Calculated properties

r²SCAN predicts that Co<sub>2</sub>MnSc<sub>3</sub>C<sub>3</sub> in Cccm has a density of 4.74 g/cm³, a cohesive energy of 5.66 eV/atom and a states at Fermi level of 0.39 per eV per atom.

As measured, Sc(IO3)3 (R-3) has a volume of 14.67 Å³/atom (diffraction). r²SCAN+rVV10 gives Sc(IO<sub>3</sub>)<sub>3</sub> (scandium iodate) in R-3 a volume of 15 Å³ per atom.

r²SCAN+U+rVV10 gives WMnSr<sub>2</sub>O<sub>6</sub> in P2<sub>1</sub>/c a net moment of 0.0 μB per atom.

r²SCAN predicts that GdN<sub>3</sub>Se in Pm-3m has a bulk modulus of 166 GPa.

r²SCAN predicts that TcPbO<sub>4</sub> in I4<sub>1</sub>/a has a states at Fermi level of 0.11 per eV per atom.

r²SCAN predicts that Ni<sub>4</sub>MgNa<sub>3</sub>O<sub>8</sub> in P2/m has an energy of formation of -1.6 eV per atom.

As measured, MnSO4 (orthorhombic, Cmcm) has an ordered moment of 4.8 μB (for Mn, 4.2 K). r²SCAN+U gives MnSO<sub>4</sub> (manganese sulfate) in Pmn2<sub>1</sub> a largest atomic moment of 4.26 μB, a magnetisation of 0.00 T and a lead of parallel spins over the best other order of -9 meV per magnetic atom.

GGA-PBE predicts that Zr6FeNi2 in I4/mcm has a volume of 18 Å³ per atom.